formula; symmetry; system; functional; remark; result; experimental value
Ga2AuAgTe4; I-4; temperature: 300; Boltzmann equation in PET-MAD, on a structure that the potential relaxed and DFT didn't; -; average phonon broadening relative to mode frequency at 300 K from the BTE with a machine-learning force field 13.72 %; -
KBa4Mg2Re2H15; P-3m1; temperature: 300; Boltzmann equation in PET-MAD, on a structure that the potential relaxed and DFT didn't; -; "average lattice thermal conductivity at 300 K from the Boltzmann transport equation with a machine-learned potential 2.42 W m-1 K-1; phonon thermal conductivity in the direction of highest conductivity at 300 K from Boltzmann transport calculations with an ML potential 2.71 W m-1 K-1; Boltzmann-transport lattice thermal conductivity κl along the poorest-conducting direction at 300 K from a machine-learned force field 1.82 W m-1 K-1; max/min LTC anisotropy at 300 K (MLIP-BTE) 1.49; directionally averaged lattice thermal conductivity κL of the isotopically pure crystal at 300 K from the phonon BTE with an ML potential 2.48 W m-1 K-1; average phonon broadening relative to mode frequency at 300 K from the BTE with a machine-learning force field 4.55 %"; -
cubic Tl2O3; -; no spin; DFT-r2SCAN; -; "mass per unit volume 10.18 g/cm^3; energy of cohesion 3.32 eV/atom; DOS at EF 0.048 per eV per atom"; Tl2O3 (Ia-3): density = 10.19 g/cm³, cohesive energy = 3.12 eV per atom (heats of formation)
MgTi4O3; R-3m; (01-15) surface; DFT-r2SCAN; -; γ_surf 1.91 J/m2; -
YBe2(BO3)2(OH)·H2O; P1; -; r2SCAN+rVV10; -; volume 9.2 A^3/atom; -
LiAuGe2Cl6; Pa-3; -; DFT-r2SCAN; -; bulk modulus 12 GPa; -
NbTaCdO6; P3; -; DFT-r2SCAN; -; "modulus of rigidity (G) 52 GPa; Young modulus 138 GPa"; -
ZrScC2; R-3m; spin-orbit: if heavy; r2SCAN with the coupling to phonons; -; Sommerfeld coefficient γ (r2SCAN, SOC-corrected where applicable) 6.48 mJ/(mol K²); -
GaLa2Ge2; C2/m; -; DFT-r2SCAN; -; "modulus of rigidity (G) 43 GPa; Young modulus 106 GPa"; -
ScBiO4; P2/c; bands: hse06, direction: fastest, kelvin: 300, field: 300, length: 50; ensemble Monte Carlo (on r2SCAN's valleys corrected by HSE06); -; Monte Carlo electron mobility along the field 170 cm2/V·s; -
Mn4Sr7O15; I4/mmm; -; r2SCAN+U; -; "mass per unit volume 5.50 g/cm^3; energy above the convex hull of competing phases 10 meV per atom"; -
T2-Al2MgC2; -; -; r2SCANh; -; volume 11.3 A^3/atom; volume = 11.49 Å³/atom (298 K, diffraction)
Zn2Ir; Cmmm; -; r2SCAN+rVV10; -; net magnetic moment μ 0.00 μB/atom; -
NaBC5; P-6m2; -; DFT-HSE06; -; enthalpy of formation -0.07 eV/atom; -
AlSbTe; Pnma; -; HSE06+D3; relaxed again to a c axis 7% shorter than its try's; "ω_max(Γ) in HSE06 without LO-TO splitting 396 cm⁻¹; fraction of the total IR intensity in the strongest line (HSE06) 40 %; band strength A of the most intense infrared absorption with the HSE06 hybrid functional 290 km/mol per formula unit; ΣI_IR/V (all modes, HSE06) 8.47 km/mol per Å³"; -
Au3Hg; Pmma; -; r2SCAN, from the Fermi surface; -; mean plasma frequency 6.00 eV; -
GeSiB2As4O13; P1; gap: HSE06, wavelength: 589, thickness: 500; DFT-r2SCAN; -; computed Kane energy EP of the lowest direct interband transition 0.11 eV; -
LiAl3Si6; Cmmm; -; DFT-r2SCAN; -; "modulus of rigidity (G) 50 GPa; Young modulus 126 GPa"; -
ThPb5K3F17; Pm; -; DFT-r2SCAN; -; bulk modulus 47 GPa; -
CuCaLiSiS4; P3_1; -; DFT-r2SCAN; -; "mass per unit volume 2.78 g/cm^3; energy above the convex hull of competing phases 31 meV per atom; energy of cohesion 4.25 eV/atom"; -
TiSnS3; Pnma; carriers: electrons; HSE06 with spin-orbit coupling where it matters, over all directions; -; electron effective mass m* 0.99 m₀; -
La(N3)F2; P21/m; -; r2SCANh, of the electrons alone, at long wavelengths; -; "optical anisotropy Δn 0.354; RI 1.626"; -
Na2Mo2O7; C2/m; (110) surface; DFT-r2SCAN; -; γ_surf 0.26 J/m2; -
InCuTeS; I2_12_12_1; -; DFT-HSE06; -; computed minimum vertical gap between the valence and conduction bands 0.81 eV; -